Simulation summary

[MACE-MPA-0 (machine-learned potential)] Na2SrGeS4 [I-42m, No. 121]: V/N = 24.4 Å^3/atom; vs experimental value: Na2SrGeS4 (R3c): volume = 23.15 Å³/atom (296 K, diffraction)
[PET-OMAD-S (machine-learned potential)] ZrTiO4 [Cmmm], -1.6% biaxial strain in the (100) plane: strain-induced change in total energy = 9.759 meV atom⁻¹, avg. in-plane stress (+ = tension) = -8.761 GPa
[HSE06@PBE] ordered Ge1.5Sn1.5N4 [P-6, No. 174], under biaxial strain of -1.2% in the (0001) plane: theoretical VBM–CBM gap = 1.85 eV
[LDA] spinel cadmium chromium sulfide: maximum site-projected spin moment = 2.726 Bohr magnetons; vs experimental value: ordered moment = 3 μB (normal cubic spinel, single crystal, for Cr, 2 K, SQUID magnetometry)
[PBEsol] ordered ZnS0.25Se0.75 [P3m1, No. 156]: V/N = 21.6 Å^3/atom
[TPSS] IrRuGe2 [Pmc2_1, No. 26] (remark: doubtful: it includes the strain energy of another functional's geometry): ΔHf = -0.29 eV per atom
[HSE06@PBE] Sr2LaRuO6 [R-3, No. 148]: maximum site-projected spin moment = 2.022 Bohr magnetons
[PBE+U] Mn5FeO8 [Cm, No. 8]: a-axis lattice constant = 10.62 Å, b-axis lattice constant = 6.130 Å, unit cell dimension c = 6.085 Å, β angle of the conventional unit cell = 124.7 deg
[B3LYP] FeSi-type OsSi [P213], +1% biaxial strain in the (111) plane: theoretical VBM–CBM gap = 1.52 eV; vs experimental value: unstrained OsSi (cubic, P213): band gap = 0.34 eV
[LDA] GaAlNP [P3m1, No. 156]: bulk modulus = 122 GPa
[MACE-MPA-0 (machine-learned potential)] Ce2ZrO6 [Immm, No. 71], +1.5% equibiaxial strain in (100), other strain components zero: strain-induced change in total energy = 7.740 meV atom⁻¹, avg. in-plane stress (+ = tension) = 6.238 GPa
[PBEsol] tin dioxide [P4_2/nmc, No. 137]: lowest optical phonon frequency at Γ (imaginary shown as negative) = -30.39 1/cm